DFT results

Task: estimate the r²SCAN+rVV10 result for HgRa2Sb2 (Ibam).
Answer: computed electronic band gap 0.3 eV

Q: What does hybrid DFT (HSE06) give for PtSnSr (C2/m)?
A: The computed electronic band gap is 0.0 eV.

Q: What does DFT (r2SCAN) give for AgMnS2 (P63/mmc)?
A: The computed electronic band gap is 0.0 eV.

Q: What does hybrid DFT (HSE06) give for B2ClO4Yb (P-1)?
A: The computed electronic band gap is 3.0 eV.

Task: estimate the DFT (r2SCAN) result for Ag3Pd6V (P21/m).
Answer: computed electronic band gap 0.0 eV

Q: What does DFT (r2SCAN) give for Ga2Th (P6/mmm)?
A: The computed electronic band gap is 0.0 eV.
Measurements on Ga2Th (Cc type, tetragonal, I41/amd) find a band gap of 0 eV (a metal, no gap).

Task: estimate the hybrid DFT (HSE06) result for AtLuSe (Pmmn).
Answer: computed electronic band gap 2.7 eV

Task: estimate the hybrid DFT (HSE06) result for Cl5KLiPu (C2/c).
Answer: computed electronic band gap 3.5 eV

Task: estimate the hybrid DFT (HSE06) result for ORb2Se2Si (C2/m).
Answer: computed electronic band gap 3.8 eV

Q: What does r²SCAN+U give for MgNiNpO6 (C2/c)?
A: The computed electronic band gap is 0.9 eV.

Task: estimate the hybrid DFT (HSE06) result for GeNaO5W (C2/c).
Answer: computed electronic band gap 1.0 eV

Q: What does hybrid DFT (HSE06) give for Br6Ga2Ra (R3)?
A: The computed electronic band gap is 4.2 eV.

Q: What does DFT (r2SCAN) give for Co3Mg3Si8 (F-43m)?
A: The computed electronic band gap is 0.0 eV.

Q: What does r²SCAN+rVV10 give for SiAs2 (Pnma)?
A: The computed electronic band gap is 0.8 eV.

Task: estimate the hybrid DFT (HSE06) result for scandium(III) telluride (P21/m).
Answer: computed electronic band gap 0.9 eV

Q: What does hybrid DFT (HSE06) give for Br6CsPuSc (C2)?
A: The computed electronic band gap is 0.8 eV.

Q: What does DFT (r2SCAN) give for IrSnSrZn (R3m)?
A: The computed electronic band gap is 0.0 eV.

Task: estimate the hybrid DFT (HSE06) result for perovskite samarium scandate (remark: 4f levels left out).
Answer: computed electronic band gap 6.2 eV
As measured, SmScO3 (Pnma) has an optical gap of 5.55 eV (from extrapolating the direct absorption edge, at an unstated temperature, by spectroscopic ellipsometry, on a film).

Task: estimate the hybrid DFT (HSE06) result for lacunar spinel GaSe8V4 (F-43m).
Answer: computed electronic band gap 0.4 eV
In experiments on it, the band gap is 0.17 eV (cubic lacunar spinel, single crystal, 300 K, infrared reflectivity).

Task: estimate the DFT (r2SCAN) result for RbLiMoO4 (Cc).
Answer: computed electronic band gap 5.0 eV

Task: estimate the r²SCAN+rVV10 result for Ga2SSeTe (Cc).
Answer: computed electronic band gap 2.0 eV

Task: estimate the DFT (r2SCAN) result for Co2Ga4Ti3 (C2/m).
Answer: computed electronic band gap 0.0 eV

Q: What does hybrid DFT (HSE06) give for PmSe4SmTl2 (P2/m) (remark: 4f levels left out)?
A: The computed electronic band gap is 1.6 eV.

Task: estimate the r²SCAN+rVV10 result for DyPmRb2Se4 (P2/m) (remark: 4f levels left out).
Answer: computed electronic band gap 2.2 eV

Q: What does DFT (r2SCAN) give for PbAl2GeO6 (C2/c)?
A: The computed electronic band gap is 4.3 eV.

Task: estimate the r²SCAN+rVV10 result for Ac2NaPaSe6 (R3).
Answer: computed electronic band gap 2.0 eV

Q: What does hybrid DFT (HSE06) give for ZrS2I2 (P-1)?
A: The computed electronic band gap is 2.0 eV.

Task: estimate the hybrid DFT (HSE06) result for RbK2Au3As2 (R-3m).
Answer: computed electronic band gap 1.4 eV

Task: estimate the hybrid DFT (HSE06) result for N5Si3Y (P212121).
Answer: computed electronic band gap 5.1 eV

Q: What does hybrid DFT (HSE06) give for BrO3ScSe (Pnma)?
A: The computed electronic band gap is 4.8 eV.

Task: estimate the hybrid DFT (HSE06) result for NaMn(AsO4)(CO3) (P21).
Answer: computed electronic band gap 3.5 eV

Task: estimate the DFT (r2SCAN) result for LaPt2Zn (Pmmn).
Answer: computed electronic band gap 0.0 eV